- GeSb2Se2Te2 in R3m, no. 160: WC (remark: doubtful) mean electron mass 0.14 electron masses
- Li3PS2Se2 in P-421m: WC (remark: doubtful: it includes the strain energy of another functional's geometry) energy of formation -0.84 eV per atom
- TiSiCO6 in P2, no. 3: PBEsol+U (remark: doubtful) mean electron mass 2.63 electron masses
- Li2AgAlN2 in Pmn21, no. 31, (100) facet, slab thickness = 4.8 Å: HSE06@PBE (remark: doubtful: the cells may differ in a second way, such as a distortion that only some of them made, so their differences needn't come from the stated change) calculated band gap 1.63 eV
- HfZrO4 in Pc, neutral Zr vacancy, 24-atom cell: PBE mean outward shift of the defect site's first shell of neighbours 0.211 Å, largest shift of a host atom 0.324 Å
- GaAlN2 in P3m1, (11-20) surface, 9.4 Å film: revPBE ionization potential 5.61 eV
- Nb8FeCoSi2 in P422, no. 89: PBEsol density of states within about 0.4 eV of the Fermi level 0.985 states/eV per atom
- Al4PAs3 in Cm: rSCAN (remark: doubtful: it includes the strain energy of another functional's geometry) energy of formation -0.66 eV per atom
- calcium selenate (CaSeO4) in I41/a, no. 88, fluorine atom occupying an oxygen lattice site, site fraction 1/16: PBEsol net spin moment of the cell 1 μB, largest spin moment on one atom 0.164 μB
- B2 CoFe in Pm-3m, no. 221, (110) facet, slab thickness = 4.0 Å: PBEsol density of states within about 0.2 eV of the Fermi level 0.804 states/eV per atom, spin polarisation near the Fermi level -54.63 %, largest spin moment on one atom 2.795 μB
- 3C-SiC in F-43m: r²SCAN bulk modulus 227 GPa [lab value: bulk modulus = 225 GPa (β (3C), 298 K, from elastic constants)]
- AuCuSn2 in P-3m1, no. 164: PBE energy of formation -0.03 eV per atom
- ordered Hf0.5Zr0.5N in P-6m2, no. 187, neutral missing hafnium atom, 36-atom host supercell, chemical potentials taken from the elemental phases: PBEsol defect formation energy 4.38 eV
- GdFe2Ge2 in I4/mmm, no. 139, (100) facet, slab thickness = 4.0 Å: PBEsol density of states within about 0.2 eV of the Fermi level 0.846 states/eV per atom, spin polarisation near the Fermi level -31.60 %, largest spin moment on one atom 6.633 μB
- silver chloride (AgCl), (110)-oriented film, ~10 Å thick: PBE+D3(BJ) ionization potential 5.44 eV
- MoN in P63/mmc, (11-20) surface, 7.1 Å film: PBE work function 4.00 eV [lab value: MoN (phase not stated): work function = 5.33 eV (capacitor top electrode material)]
- GeSi9 in Imm2: r²SCAN calculated widest gap near the Fermi level 0.861 eV, calculated gap between filled and empty levels 0.861 eV
- ordered Mg0.5Zn0.5Te in P3m1, no. 156, (11-20) facet, slab thickness = 6.7 Å: PBE calculated smallest direct gap 2.328 eV
- Cd2ZnS2Se in I-4m2, no. 119, (100) facet, slab thickness = 8.1 Å: r2SCAN+D3(BJ) ionization potential 5.94 eV
- Sc3AlN4 in Pm-3m: PBE volume 10.9 Å³ per atom
- CoNiGe2 in Pmc21, (010) surface, 17.9 Å film: rev-vdW-DF2 density of states within about 0.2 eV of the Fermi level 0.398 states/eV per atom
- orthorhombic GeS in Pnma, sheet, 2 layers: PBE0@PBE ionization potential 5.64 eV [lab value: GeS (orthorhombic (GeS-type, Pnma)): ionisation energy = 5.7 eV (photoemission)]
- tungsten ditelluride (WTe2) in Pmn21, no. 31, isolated sheet, 2L: PBE+D3(BJ) (remark: doubtful: the result may have an error that comes from the set-up or the analysis) work function 4.36 eV [lab value: WTe2 (Pmn21): work function = 4.9 eV ((001) face, laser ARPES)]
- CdZn2S2Se in P3m1, no. 156, (11-20) facet, slab thickness = 7.9 Å: PBE+D3(BJ) (remark: doubtful: it includes the strain energy of another functional's geometry) surface energy 0.47 J/m²
- BaGa4Sn in P3m1, no. 156: PBEsol (remark: doubtful) energy of mixing from BaSn5 and BaGa5 in the P6/mmm structure 15.16 meV/atom
- ZrSi2 in Cmcm, neutral B interstitial, 30-atom cell: LAK density of states within about 0.4 eV of the Fermi level 0.342 states/eV per atom
- WGeSi in I4mm, no. 107, indium atom occupying a silicon lattice site, site fraction 1/9: SevenNet-0 (machine-learned potential) substitution energy 1.72 eV
- ordered Si0.25Ge0.75 in P-4m2, no. 115: PBEsol0 calculated band gap 1.47 eV
- ordered BaI1.75Cl0.25 in Pm, no. 6: r²SCAN static permittivity 10.8
- ZnCd2Sn3O6 in Cm: SevenNet-l3i5+D3(BJ) (machine-learned potential) volume 18.1 Å³ per atom
- NiFe in R-3m, no. 166: PBE lattice constant a 2.516 Å, lattice constant c 12.39 Å, density 8.399 g/cm³, mean distance to the nearest neighbour 2.516 Å, shortest distance between two atoms 2.516 Å [lab value: NiFe (tetrataenite, P4/mmm): density = 8.275 g/cm³ (calculated from cell)]
- AgAlSSe in Cc, (010) surface, 8.2 Å film: PBEsol electron affinity 3.98 eV